Simulation summary

Cd₂Hg₂ZnSe₅ (I4̄m2, tetragonal) was studied in DFT (r2SCAN), where its volume per atom equals 27.9 Å³/atom.

As measured, Np (Pnma) has a volume of 19.22 Å³/atom (diffraction). Within hybrid DFT (HSE06), neptunium (Np) (P4/nmm, tetragonal) is found to have a volume per atom of 17.8 Å³/atom.

BiSbOS2 (P4/nmm) was studied in DFT-LDA, where its volume per atom equals 20.3 Å³/atom.

Mg3Al (I4/mmm) was studied in DFT (PBEsol), where its volume per atom equals 20.7 Å³/atom.

Ca₂IrInO₆ (C2/m, monoclinic) was studied in DFT (r2SCAN), where its volume per atom equals 12.5 Å³/atom.

Sr₂AgAuBi₂ (P4̄m2, tetragonal) (uniaxial [100] strain of +2%) was studied in PET-OMat-S (machine-learned potential), where its volume per atom equals 31.4 Å³/atom.

Within rev-vdW-DF2, zinc gallium sulfide (ZnGa₂S₄) (P3̄m1, trigonal) (at p = 8 GPa) is found to have a volume per atom of 18.0 Å³/atom.

LaPtNiIn2 (P4/nmm) was studied in PET-OMat-S (machine-learned potential), where its volume per atom equals 22.2 Å³/atom.

CuNiO2 (Pmmm) (+1% uniaxial strain along [010]) was studied in DFT (PBEsol), where its volume per atom equals 10.1 Å³/atom.

Within HSE03, Ti₆In₂N (P3̄m1, trigonal) is found to have a volume per atom of 16.1 Å³/atom.

Within TM, Ni₉Al₂Si (P4/mmm, tetragonal) (at p = 6 GPa) is found to have a volume per atom of 10.4 Å³/atom.

CaZnPH (P6₃mc, hexagonal) was studied in MS-B86bl, where its volume per atom equals 17.2 Å³/atom.

Within DFT (r2SCAN), Mg2Hg4SSe5 (P3m1) is found to have a volume per atom of 27.9 Å³/atom.

Within DFT (PBEsol), In3GaAs2Sb2 (Pmm2) is found to have a volume per atom of 29.9 Å³/atom.

Within MACE-MPA-0 (machine-learned potential), KAg₃CdC₆N₆ (P312, trigonal) (+1% biaxial strain parallel to (0001)) (remark: doubtful: it relaxed to a cell whose proportions differ from the given one's by over 8%) is found to have a volume per atom of 21.9 Å³/atom.

Pt₃S₄ (C2/m, monoclinic) was studied in vdW-DF-cx, where its volume per atom equals 16.8 Å³/atom.

Within MACE-MPA-0 (machine-learned potential), Zr8Nb (I4/mmm) is found to have a volume per atom of 22.7 Å³/atom.

NbIrCo2 (Amm2) was studied in DFT (PBEsol), where its volume per atom equals 12.7 Å³/atom.

Hf₂S₂SeTe (Pm, monoclinic) (Pm-ordered, unlike-pair fraction 40%) was studied in rVV10, where its volume per atom equals 25.7 Å³/atom.

Within DFT (PBEsol), BaIn₄GeSi₂ (P4/mmm, tetragonal) is found to have a volume per atom of 25.2 Å³/atom.

CoAlY (Pnma, orthorhombic) was studied in DFT (r2SCAN), where its volume per atom equals 17.8 Å³/atom.

InScGe₂O₇ (C2, monoclinic) (C2-ordered, unlike-pair fraction 33%) was studied in MACE-MPA-0 (machine-learned potential), where its volume per atom equals 13.1 Å³/atom.

Within DFT (r2SCAN), SnSi₈C (R3m, rhombohedral) is found to have a volume per atom of 19.4 Å³/atom.

Rb₃TaSeTe₃ (R3m, rhombohedral) was studied in hybrid DFT (HSE06), where its volume per atom equals 42.9 Å³/atom.

Experiment gives unstrained FeAl (Pm-3m) a volume of 12.32 Å³/atom (diffraction). iron monoaluminide (FeAl) (Pm3̄m, cubic) (uniaxial [110] strain of -1%) was studied in DFT (PBEsol), where its volume per atom equals 11.5 Å³/atom.

CBr₄N₂S₃ (Pna2₁, orthorhombic) (at p = 1 GPa) was studied in PET-OMAD-S+D3(BJ) (machine-learned potential), where its volume per atom equals 20.3 Å³/atom.

Within HISS, Ba3Ag2P4 (C2/m) is found to have a volume per atom of 25.1 Å³/atom.

CaIrInSn (Cmc2₁, orthorhombic) (at p = 2 GPa) was studied in DFT (PBEsol), where its volume per atom equals 21.3 Å³/atom.

Cs₂ZnCdAs₂ (P4̄m2, tetragonal) was studied in DFT (PBEsol), where its volume per atom equals 29.2 Å³/atom.

Within DFT (r2SCAN), gallium(II) oxide (GaO) (P4₁2₁2, tetragonal) is found to have a volume per atom of 16.2 Å³/atom.

tantalum monophosphide (TaP) (I4₁md, tetragonal) (+1.5% biaxial strain parallel to (100)) was studied in vdW-DF-cx, where its volume per atom equals 15.9 Å³/atom.

Experiment gives CuRh2O4 (I41/amd) a volume of 10.76 Å³/atom (295 K, diffraction). Within DFT (PBEsol), cubic spinel CuRh₂O₄ is found to have a volume per atom of 10.9 Å³/atom.